According to r2SCAN-L, CoSnSi [No. 11] (remark: doubtful: it includes the strain energy of another functional's geometry) has an E_f of -0.05 eV/atom.
At the BEEF-vdW level, NbCuNi₆ [No. 65] (at 8 GPa) shows a near-Fermi-level density of states (DOS, window half-width ≈ 0.2 eV) of 1.048 states/eV per atom.
Measurements on LiGaSe2 (I-42d) find a = 5.861, c = 10.728 Å (powder X-ray diffraction). Measurements on LiGaSe2 (Pna21) find a density of 4.24 g/cm³ (single crystal, calculated from X-ray cell). According to DFT-r2SCAN, chalcopyrite LGSe has a theoretical density of 4.173 g/cm³, an average nearest-neighbor distance ⟨d_NN⟩ of 2.447 angstrom, a unit cell dimension a of 5.872 angstrom, a cell length c of 10.83 angstrom and an avg. distance from Li to its 4 NNs of 2.546 angstrom.
According to DFT-r2SCAN, TaVFe₄Ga₂ [No. 139] (remark: without LO-TO splitting) has an ω_max(Γ) of 316 cm⁻¹.
According to GW (G₀W₀@HSE06), BaMg₂Bi₂O₈ [No. 148] has a computed energy gap of 3.28 eV.
At the DFT-PBEsol level, ZnVF₆ [No. 149] (on the lattice of ZnNbF6) shows a near-Fermi-level density of states (DOS, window half-width ≈ 0.2 eV) of 0.970 states/eV per atom, a spin polarization near E_F of 100 % and a maximum site-projected spin moment of 0.843 μ_B.
According to WC, Cu2Co2PtNi [P4/mmm] has a magnetic moment of 0.67 μB per atom.
At the DD-r2SCANH level, Rb₃VSe₄ [No. 217] shows a computed energy gap of 3.07 eV.
According to GLLB-SC, HfSeH₂ [No. 107] has a computed energy gap of 1.04 eV.
According to DFT (LDA), LaYAl₂ [No. 38] has a near-Fermi-level density of states (DOS, window half-width ≈ 0.2 eV) of 0.981 states/eV per atom and a mean magnitude of the group velocity on the Fermi surface of 2.314 10⁵ m/s.
According to DFT-PBEsol, YSc₂In₂N₅ [No. 12] has an electron band mass of 0.48 m0.
At the DFT-r2SCAN level, Pb₃Si₂C₃ [No. 42] shows a volume per atom of 19.7 Å^3/atom.
At the rigid-ion Morse (force field) level, antifluorite lithia (-4.5% biaxial strain in the (110) plane) shows a strain-induced change in total energy of 24.68 meV per atom and an average in-plane normal stress (+ tensile, − compressive) of -11.10 GPa.
According to DFT-HSE06, La₆IrO₁₂ [No. 148] (+1.6% uniaxial strain along [0001]) has a magnetic moment of 0.16 μB per atom.
At the DFT-PBEsol level, In2SiGeO7 [P21] shows a Debye temperature Θ_D from the average sound velocity of 458.4 K.
According to DFT-HSE06, AuIn₂ [No. 123] (on the lattice of PdIn2) has a near-Fermi-level density of states (DOS, window half-width ≈ 0.2 eV) of 0.226 states/eV per atom.
According to MS-B86bl, Ni₂PdSn [No. 139] (on the lattice of Ni2AuSn) has a computed energy gap of 0.00 eV.
According to DFT-PBEsol, Y₃LuZr₂P₆ [No. 38] (remark: doubtful: it relaxed to a cell whose proportions differ from the given one's by over 8%) has an E_f of -1.58 eV/atom.
According to DFT-PBEsol, K2SrMgP2 [P-4m2] has a lowest zone-center optical phonon frequency (negative if imaginary) of 61.77 cm⁻¹, an average high-frequency dielectric constant of 6.197 and a direction-averaged n(0) of 2.489.
At the DFT-HSE06 level, ZrSn₂S₅Se [No. 8] (remark: doubtful) shows a hole conductivity effective mass (directional harmonic mean) of 0.402 m0.
According to r2SCAN+rVV10, Ni₂Al [No. 36] (at 10 GPa) has a near-Fermi-level density of states (DOS, window half-width ≈ 0.2 eV) of 0.677 states/eV per atom.
At the DFT-r2SCAN level, CdSbP [No. 5] shows a volume per atom of 26.9 Å^3/atom.
At the DFT-r2SCAN level, LiNaAlGaS₄ [No. 82] shows an electron band mass of 0.39 m0.
At the DFT-r2SCAN level, In₃BP₃As [No. 38] shows a hole conductivity effective mass (directional harmonic mean) of 0.113 m0.
When unstrained ZnMoO4 (P-1) is measured, the volume is 14.27 Å³/atom (diffraction). According to DFT (LDA), zinc molybdate (ZnMoO₄) [No. 13] (+3% uniaxial strain along [001]) has a volume per atom of 10.6 Å^3/atom.
According to PET-OMat-S (machine-learned potential), Ca2PdCuN2 [Pmmm] has an E_f of -0.58 eV/atom.
According to PBEsol0, beryllium selenide (BeSe) [No. 136] has a volume per atom of 17.5 Å^3/atom.
According to optB88-vdW, Ti₂Co₃NiAl₆ [No. 107] (at 6 GPa) has a volume per atom of 12.6 Å^3/atom.
Measurements on unstrained VPd3 (I4/mmm) find a volume of 14.34 Å³/atom (diffraction). At the vdW-DF2 level, TiAl3-type VPd₃ (+2% biaxial strain in the (001) plane) shows a volume per atom of 16.3 Å^3/atom.
According to PET-OMAD-S (machine-learned potential), MgY₂Al [No. 225] has a bulk modulus of 51 GPa.
According to DFT-PBEsol, BaCaZnAs₂ [No. 36] has an electron band mass of 0.28 m0.
In experiments on MgZn3O4 (alloy, P63mc), the band gap is 3.83 eV (film, optical absorption). According to N12-SX, MgZn₃O₄ [No. 115] (+3% biaxial strain in the (001) plane) has a computed direct gap E_g,dir of 3.005 eV.